We ran DFT-r2SCAN on a (11-20)-oriented surface of ZrWC₂ (No. 187) (4.6 Å film) and found that its workfunction is 3.8 eV.
We ran DFT-PBEsol on Bi substituting for Te in CdZnTe2 (P-4m2) (25% Bi) and found that its calculated E_LUMO − E_HOMO is 0.000 eV.
When a (10-10)-oriented surface of potassium aluminum molybdate (KAlMo₂O₈) (No. 164) (9.7 Å film) is calculated with DFT-PBE, the calculated smallest direct gap is 0.726 eV.
We ran MACE-MPA-0+D3(BJ) (machine-learned potential) on ordered SrHf₀.₇₅Zr₀.₂₅O₃ (No. 83) and found that its heat of formation is -3.6 eV/atom.
When Pb substituting for In in beta-InSe (P63/mmc) (6.25% Pb) is calculated with PBE+D3(BJ) (remark: doubtful: the moment doesn't fit the electron count, so bands are partly filled on this k-mesh), the calculated E_LUMO − E_HOMO is 0.000 eV.
We ran DFT-PBEsol on a neutral As vacancy in ordered GaP₀.₂₅As₀.₂₅Sb₀.₅ (No. 1) (32-atom cell) and found that its DOS near E_F (about ±0.4 eV) is 0.202 states/eV per atom.
When Ga substituting for Si (8-fold site) in ZrCuSi₂ (No. 129) (1 in 16) is calculated with DFT-PBEsol, the energy of substitution is 0.5 eV.
We ran DFT-PBE on a neutral As vacancy in Tl3AsSe2S (Cm) (28-atom cell) (remark: doubtful) and found that its total spin magnetic moment of the cell is 0.202 Bohr magnetons and its max. atomic spin moment m_s is 0.015 Bohr magnetons.
When CoNi (P4/mmm) is calculated with DFT-PBEsol, the magnetization M is 1.1 μB per atom. In the lab, CoNi (Fm-3m) shows a saturation moment per atom of 1.2 μB (extrapolated to 0 K and infinite field, magnetic induction).
We ran DFT-PBEsol on a nanosheet of antimony nitride (SbN) and found that its E_vac − E_VBM is 4.9 eV.
We ran DFT-HSE06 on the (110) surface of rock-salt CaTe (Fm-3m) (6.7 Å film) and found that its calculated VBM–CBM gap is 1.7 eV. Measurements on bulk CaTe (Fm-3m) find an optical gap of 4.1 eV.
We ran DFT-HSE06 on F substituting for O (site 8 of 8) in VS₂O₈ (No. 146) (1 in 24) and found that its calculated E_LUMO − E_HOMO is 1.701 eV, its total spin magnetic moment of the cell is 4 Bohr magnetons and its max. atomic spin moment m_s is 1.517 Bohr magnetons.
When TaNbCN (No. 8) is calculated with DFT-PBE, the heat of formation is -0.7 eV/atom.
We ran PET-OMAD-S (machine-learned potential) on ordered Al₀.₆₂₅In₀.₃₇₅P₀.₃₇₅As₀.₂₅Sb₀.₃₇₅ (No. 6) and found that its G_VRH is 27.99 GPa, its Young's modulus (Voigt–Reuss–Hill average) is 72.46 GPa, its highest Γ-point phonon frequency of the simulation cell is 413.4 1/cm, its formation energy referenced to the Pm phases of In₈P₃As₂Sb₃ and Al₈P₃As₂Sb₃ is 12.58 meV atom⁻¹, its Poisson's ratio (Voigt–Reuss–Hill average) is 0.294 and its Vickers hardness H_V from an empirical formula is 4.227 GPa.
When a (001)-oriented surface of PtNi₂ (No. 10) (12.5 Å film) is calculated with DFT-PBEsol, the workfunction is 5.4 eV.
When ordered Si₀.₅Sn₀.₂₅Ge₀.₂₅ (No. 157) is calculated with PBE0, the calculated VBM–CBM gap is 1.5 eV.
When Sn₃Ge₂Si₄C₃ (No. 8) is calculated with DFT (LDA) (remark: doubtful: it includes the strain energy of another functional's geometry), the formation energy referenced to the Cm phases of Ge₅Si₄C₃ and Sn₅Si₄C₃ is 22.29 meV atom⁻¹.
We ran rev-vdW-DF2 on SnBiSbTe4 (C2/m) and found that its mean layer spacing is 13.85 Å.
We ran DFT-PBEsol on ordered LiGa₀.₅Al₀.₅O₂ (No. 12) and found that its unit-cell parameter a is 9.685 Å, its cell length b is 2.858 Å and its cell parameter along the c axis is 4.965 Å.
When neutral antisite Si on the Ge sublattice in SnGeSiN₄ (No. 11) (28-atom cell, from the pure elements) is calculated with vdW-DF (remark: doubtful: it includes the strain energy of another functional's geometry), the formation enthalpy is -3.1 eV.
When a (001)-oriented surface of rock-salt lead selenide (No. 225) (6.2 Å film) is calculated with DFT-r2SCAN, the electron affinity is 2.9 eV. In experiments on PbSe (Fm-3m), the electron affinity is 4.2 eV.
When a (11-20)-oriented surface of MoRu (No. 187) (4.1 Å film) is calculated with optB88-vdW, the DOS near E_F (about ±0.2 eV) is 1.341 states/eV per atom.
When the (010) surface of TiCoNi2Al2 (Amm2) (4.1 Å film) is calculated with DFT (LDA), the workfunction is 4.6 eV.
We ran DFT (LDA) on a sheet of GaSe (P-6m2) (3 layers) and found that its calculated smallest direct gap is 1.087 eV. Experiment gives bulk GaSe (ε, P-6m2) a smallest direct gap of 2.03 eV (single crystal, optical absorption).
When ordered InP₀.₅Sb₀.₅ (No. 160) is calculated with PET-OMAD-S (machine-learned potential) (remark: without LO-TO splitting), the highest Γ-point phonon frequency is 292 1/cm.
When a (010)-oriented surface of Cd₃In (No. 71) (5.5 Å film) is calculated with DFT-PBEsol, the specific surface energy is 0.4 J m-2.
When the (110) surface of CsCl-type SiRu (Pm-3m) (6.2 Å film) is calculated with DFT-PBEsol, the average nearest-neighbor distance ⟨d_NN⟩ is 2.483 Å, the extent of the slab's atomic coordinates along the surface normal is 4.152 Å and the min. internuclear distance is 2.445 Å.
We ran PBE+D3(BJ) on Cl substituting for S in AgGaOS (No. 25) (12.5% Cl) and found that its DOS near E_F (about ±0.4 eV) is 0.081 states/eV per atom.
When TiWRu₂ (No. 123) is calculated with DFT-r2SCAN, the DOS near E_F (about ±0.2 eV) is 0.653 states/eV per atom and the average Fermi velocity is 4.806 10⁵ m/s.
When SnCSi₆ (No. 111) is calculated with DFT-r2SCAN, the atomic volume is 19 A^3/atom.
We ran DFT-PBE on monoclinic zirconia and found that its unit-cell parameter a is 5.192 Å, its cell length b is 5.245 Å and its cell parameter along the c axis is 5.380 Å. Experimentally, it has a = 5.148, b = 5.203, c = 5.316 Å (on the paper's own axes).
When Ti substituting for Hf in HfPtSi (No. 62) (1 in 8) is calculated with MACE-MPA-0 (machine-learned potential), the energy of substitution is 0.3 eV.